[r2SCAN+rVV10] NiScGa2S5 [R3m]: magnetization M = 0.00 μB per atom
[r2SCAN+U] CuCd3Os4O14 [C2]: formation enthalpy = -1.25 eV atom⁻¹
[r²SCAN] LuNbO3 [Pbca]: V/N = 12.3 A^3/atom
[G0W0 with spin-orbit coupling] β-SnSe [Cmcm]: computed band gap = 0.64 eV [experiment: SnSe (orthorhombic distorted rocksalt): band gap = 0.9 eV]
[r2SCAN+rVV10] TeSeO [P2_1/c]: formation enthalpy = -0.43 eV atom⁻¹
[HSE06, with r2SCAN's spin-orbit correction] ZnInPTe [P3m1], light: sun, lifetime: 1, gap: HSE06, bands: semilocal: computed band gap E_g in the photovoltaic cell = 1.08 eV
[r²SCAN] NiCuSi2 [P-4m2]: magnetization M = 0.00 μB per atom
[r²SCAN] CsAg2Fe3F12 [P1]: site magnetic moment (max.) = 3.93 Bohr magnetons, J_s = 0.00 T, energy gain of the FM state over the most stable alternative spin configuration = -80 meV per magnetic atom
[r²SCAN] Heusler Pd2MnAl [Fm-3m]: bulk modulus B_0 = 155 GPa
[HSE06 fit to orders] Y2Mo2O7 [I41/a], transition: Curie: mean-field estimate of the Curie point from J_ij fitted to HSE06 spin-configuration energies = 120 K, Curie-Weiss temperature from HSE06 energy mapping = 120 K, magnon bandwidth from HSE06 energy mapping = 51 meV, spin stiffness D (HSE06, fit to magnetic orderings) = 41 meV Å² [experiment: Y2Mo2O7 (Fd-3m): Curie-Weiss temperature = -200 K]
[HSE06] SrSiN2 [P21/c]: computed smallest direct gap = 4.19 eV [experiment: band gap = 4.2 eV (powder, diffuse reflectance)]
[r2SCAN+rVV10] Cu2NiWS6 [P2/c]: formation enthalpy = -0.35 eV atom⁻¹